Simulation summary

Within r2SCAN meta-GGA, the monoclinic In2Ni3Sb2 (001) surface (C2/m) (15.4 Å film) is found to have a work function Φ of 4.49 eV. A neutral In-on-P antisite (next to 2 Ga and 2 In) in In3GaP2As2 (Pmm2) (32-atom cell, from the pure elements) was studied in r2SCAN meta-GGA (remark: doubtful: it includes the strain energy of another functional's geometry), where its E_f equals 2.25 eV. Within DFT (PBE), the orthorhombic Ga5As4Sb (100) surface (Imm2) (8.1 Å film) is found to have an ionization energy of 4.82 eV. Within r2SCAN+D4, the (10-10) surface of ZnAl2 (P-3m1) (7.3 Å film) is found to have a D(E) averaged from about 0.2 eV below to about 0.2 eV above EF of 0.392 states/eV per atom. Within DFT (PBEsol), orthorhombic TiSi2O6 (C222) is found to have a lattice parameter a of 5.154 angstrom, a b of 9.428 angstrom and a lattice constant c of 5.822 angstrom. Within LAK, In2Ga2N3As (Cm) is found to have a D(E) averaged from about 0.4 eV below to about 0.4 eV above EF of 0.099 states/eV per atom. Within DFT (PBEsol), the tetragonal Li3PS4 (100) surface (I-42m) (5.5 Å film) is found to have an average nearest-neighbor distance of 2.140 angstrom, a vertical distance between the film's topmost and bottommost nuclei of 4.976 angstrom and a shortest interatomic distance of 2.000 angstrom. A neutral vacancy on the Te sublattice (site 1 of 7) in trigonal GeBiSb3Te7 (P3m1) (36-atom cell, from the pure elements) was studied in DFT-LDA (remark: doubtful: it includes the strain energy of another functional's geometry), where its E_f equals 1.85 eV. Within DFT (PBEsol), the (100) surface of Ni2InSb (Pmn21) (3.8 Å film) is found to have a work function Φ of 4.33 eV. alpha-Pt2Si was studied in DFT-LDA, where its D(E) averaged from about 0.4 eV below to about 0.4 eV above EF equals 0.269 states/eV per atom. Within PET-OMAD-S (machine-learned potential), rhombohedral AuPd (R-3m) is found to have a ΔHf of -0.06 eV/atom. A freestanding sheet of rhombohedral GaInS2 (R3m) (3 layers) was studied in r2SCAN+D3(BJ) (remark: doubtful), where its electron affinity equals 5.12 eV. the cubic MgNi (110) surface (Pm-3m) (6.4 Å film) was studied in DFT (PBEsol), where its work function Φ equals 4.18 eV. Within SevenNet-0 (machine-learned potential), NbW (Cmmm) is found to have a ΔHf of -0.13 eV/atom. Within DFT (PBEsol), trigonal AlIn2P2As (P3m1) is found to have an orientationally averaged effective hole mass (harmonic average) of 0.145 m_0, a Hill-averaged shear modulus GH of 34.04 GPa, a Hill Young's modulus EH of 87.70 GPa, a c11 of 120.1 GPa and a c12 of 45.73 GPa. Within DFT (PBE), monoclinic LiNa3C2O6 (Cm) (remark: doubtful) is found to have an orientationally averaged effective hole mass (harmonic average) of 2.973 m_0. cubic Zr3HfN4 (Pm-3m) was studied in rev-vdW-DF2, where its theoretical band gap Eg equals 0.00 eV. Within DFT (PBE), orthorhombic AlGa4P5 (Imm2) is found to have a vL (polycrystal) of 6.285 km/s, an isotropic aggregate VS of 3.702 km/s and a θD^el of 443.8 K. Within DFT-LDA, the orthorhombic NiGe (001) surface (11.7 Å film) (remark: doubtful: it includes the strain energy of another functional's geometry) is found to have an E_surf of 1.88 J/m2. Measurements on SnSSe (alloy, P-3m1) find a band gap of 1.59 eV (nanostructure, diffuse reflectance). A freestanding sheet of orthorhombic SnSSe (Pmn2_1) (2 layers) was studied in HSE06 hybrid DFT, where its theoretical band gap Eg equals 1.52 eV. Neutral antisite Na on the Cr sublattice in tetragonal CrNaN2 (I-42d) (32-atom cell) was studied in DFT (PBE), where its D(E) averaged from about 0.4 eV below to about 0.4 eV above EF equals 0.247 states/eV per atom and its largest single-site spin moment (m_max) equals 0.687 μ_B. the tetragonal ZnMg2O3 (001) surface (I4/mmm) (19.0 Å film) was studied in PBE0@PBE, where its electron affinity equals 1.58 eV. Within r2SCAN meta-GGA, minium (Pb3O4) is found to have an orientationally averaged effective hole mass (harmonic average) of 1.172 m_0. A neutral Ge vacancy (8-fold site) in MoGe2 (Pnma) (24-atom cell, Mo-rich) was studied in DFT (PBE), where its E_f equals 2.20 eV. Within DFT (PBEsol), cubic Ti4CN3 (Pm-3m) is found to have an isotropic aggregate VS of 6.379 km/s and a θD^el of 992.8 K. Within r2SCAN meta-GGA, a substitutional Sn impurity at the P site in cristobalite-type BPO4 (I-4) (1 in 5) is found to have a net spin magnetization integrated over the cell of 1 μ_B and a largest single-site spin moment (m_max) of 0.149 μ_B. Within DFT-LDA, rhombohedral HfSnO3 (R-3) is found to have a theoretical band gap Eg of 2.25 eV. Within DFT (PBEsol), a neutral vacancy on the Ta sublattice in M'-type TaYO4 (24-atom cell) is found to have an avg. 1NN radial relaxation around the defect (+ outward, − inward) of 0.249 angstrom and a largest displacement of a host atom of 0.735 angstrom. Within DFT-LDA, a freestanding sheet of orthorhombic VReS3Te (Pmn2_1) (2 layers) (remark: doubtful: the gap is so narrow that the bands may be crossed or inverted) is found to have a theoretical smallest valence-to-conduction band gap at the same k-point of 0.302 eV. the orthorhombic Al4GaSb5 (100) surface (Imm2) (6.5 Å film) was studied in r2SCAN meta-GGA, where its average nearest-neighbor distance equals 2.662 angstrom, its vertical distance between the film's topmost and bottommost nuclei equals 4.872 angstrom and its shortest interatomic distance equals 2.641 angstrom. Within DFT (PBE), the cubic PtK2Br6 (111) surface (Fm-3m) (17.3 Å film) is found to have an E_surf of 0.06 J/m2. Within DFT (PBE), Sb2STe2 (P21/m) is found to have an orientationally averaged effective hole mass (harmonic average) of 0.200 m_0, a Hill-averaged shear modulus GH of 7.60 GPa, a Hill Young's modulus EH of 18.72 GPa, a highest phonon frequency at q = 0 for the cell used in the calculation of 252.2 1/cm, a VRH Poisson's ratio of 0.231 and a vL (polycrystal) of 2.018 km/s.